Computed values

## Hf₃C₂N (001) (space group Immm, no. 71), t_film = 14.6 Å
PBE results
density of states within about 0.2 eV of the Fermi level: 0.352 states/eV per atom

## TiSb₂ (space group I4/mcm, no. 140), neutral titanium interstitial, Ti-rich environment, 24 atoms per supercell
PBEsol results
formation energy: 3.0 eV

## BiInO₃ (space group Pnma, no. 62)
PBE results
volume: 14 Å³ per atom
experiment: volume = 13.99 Å³/atom (diffraction)

## Hf₅C₂N₃ (space group C2/m, no. 12)
LDA results
density of states within about 0.4 eV of the Fermi level: 0.232 states/eV per atom

## TaW₂Mo (010) (space group Cmm2, no. 35), t_film = 9.0 Å
LDA results
work function: 5.0 eV

## Y₃In₂N₅ (space group R3̄m, no. 166)
PET-OMat-S (machine-learned potential) results
volume: 14 Å³ per atom

## Sc₂Sb₂SeTe₅ (010) (space group Cm, no. 8), t_film = 8.0 Å
HSE06 results
remark: doubtful: the step to a band edge, which was taken from another method's bands, may not hold here
electron affinity: 4.4 eV

## Sb2SeTe2 (space group R3m), sheet, 2 layers
HSE06 results
calculated smallest direct gap: 0.665 eV
experiment: bulk Sb2SeTe2 (alloy, R-3m): band gap = 0.42 eV (98 K, FTIR)